DFT results

Within r2SCAN+D3(BJ), C₄H₅BrClN₃ (P-1) (+3% isotropic strain within the (001) plane) is found to have a mean atomic volume of 12.2 Å3/atom. Experimentally, unstrained C4H5BrClN3 (P-1) has a volume of 11.97 Å³/atom (158 K, diffraction).
RuPt₂PdSi₄ (Pm) was studied in PBEsol, where its mean atomic volume equals 14.5 Å3/atom.
SbAlBr6 (C2/m) was studied in r2SCAN+D3(BJ), where its mean atomic volume equals 34.5 Å3/atom.
Rh₃Au (Cmmm) was studied in PET-OMAD-S (machine-learned potential), where its mean atomic volume equals 14.3 Å3/atom.